Li2SnMoO6 in R3 by PBE → harmonic mean of the directional hole effective masses 1.725 m_0
CuPt-ordered InGaP2 by r2SCAN → Debye characteristic temperature from elastic data 361.6 K
cubic PbTiO3 in Pm-3m by PBE → VRH shear modulus G 90.80 GPa, Young's modulus E in the Hill approximation 231.9 GPa, C11 284.4 GPa, C12 118.0 GPa, C44 96.25 GPa [experiment: C11 = 234 GPa (cubic paraelectric, 783 K), C44 = 62 GPa (cubic paraelectric, 783 K); PbTiO3 (P4mm): Young's modulus = 81 GPa (298 K)]
TaAl in P-6m2 by EAM (force field) (remark: doubtful: it relaxed to a cell whose proportions differ from the given one's by over 8%) → ΔE relative to the CuPt-type structure -2.47 meV/atom
LaYAl2O6 in P-3m1 by PBEsol → electron band mass 0.40 m_0
HfTa2C3 in I4/mmm, -0.8% uniaxial strain along [100] by PBE → density of electronic states g(E) within roughly 0.2 eV on either side of the Fermi level 0.293 states/eV per atom, E_strained − E_unstrained 1.055 meV/atom, uniaxial tensile stress (negative in compression) -3.764 GPa
Li2SrSnS4 in I-42m by PBE+D3 → harmonic mean of the directional hole effective masses 0.800 m_0
rock-salt ZnO by r2SCANh → computed band gap Eg 2.44 eV [experiment: ZnO (phase not stated): band gap = 3.2 eV (near room temperature)]
SnTe2 in P-3m1 by vdW-DF-cx → average volume per atom 31.5 Å³/atom
Ti5AlI2 in I4/mmm, -2% uniaxial strain along [001] by LDA → E_strained − E_unstrained 1.368 meV/atom, uniaxial tensile stress (negative in compression) -1.080 GPa
KBiHf2O6 in P4/mmm by PBEsol → electron band mass 0.43 m_0
NaCl-type CdTe by PBE+D3 (remark: doubtful: it includes the strain energy of another functional's geometry) → E_form -0.30 eV per atom [experiment: CdTe (ZnS type, F-43m): formation enthalpy = -102.5 kJ/mol, or -0.5312 eV/atom (298 K)]
HfTi2Nb3N6 in C2/m, -2% uniaxial strain along [001] by r2SCAN → density of electronic states g(E) within roughly 0.4 eV on either side of the Fermi level 0.404 states/eV per atom
MoSe2, ultrathin sheet, +0.5% uniaxial strain along the shortest lattice vector by PBEsol → computed band gap Eg 1.56 eV
Na2BaNBr in P4/mmm, (110)-plane biaxial strain: +3% by PBEsol → (110) out-of-plane strain -1.159 %
LaScSi2O7 in C2 by PBEsol → computed band gap Eg 4.53 eV
In2GaBi3 in C222, +1.6% biaxial strain in the (100) plane by PBE+D3(BJ) → computed band gap Eg 0.00 eV
MnFeCo6 in P4/mmm, fixed MnFePt6 cell by PBE → density of electronic states g(E) within roughly 0.2 eV on either side of the Fermi level 1.417 states/eV per atom, spin polarization P close to the Fermi level -74.74 %, largest local spin magnetic moment μ_spin 3.735 μ_B
Mg6ZnSe7 in R-3m by mBJ → computed band gap Eg 2.09 eV
CuCrAsI in R3m by PBE → total magnetic moment per atom 0.75 μB/atom
B2 MnZn, (001)-plane biaxial strain: -1.6% by PW91 → density of electronic states g(E) within roughly 0.4 eV on either side of the Fermi level 0.621 states/eV per atom, largest local spin magnetic moment μ_spin 3.354 μ_B [experiment: unstrained Mn0.50Zn0.50 (alloy, β1, CsCl type, Pm-3m): ordered moment = 3.4 μB (for Mn, canted, total Mn moment, neutron diffraction)]
high-temperature clinoenstatite (MgSiO3) in C2/c by optB88-vdW → average volume per atom 11.0 Å³/atom [experiment: MgSiO3 (Pbca): volume = 10.42 Å³/atom (diffraction)]
AlSb in Pa-3 by WC (remark: doubtful: it includes the strain energy of another functional's geometry) → energy relative to zinc blende 86.63 meV/atom
hcp Ir in P63/mmc by PBEsol → average volume per atom 14.1 Å³/atom [experiment: Ir (Fm-3m): volume = 14.15 Å³/atom (diffraction)]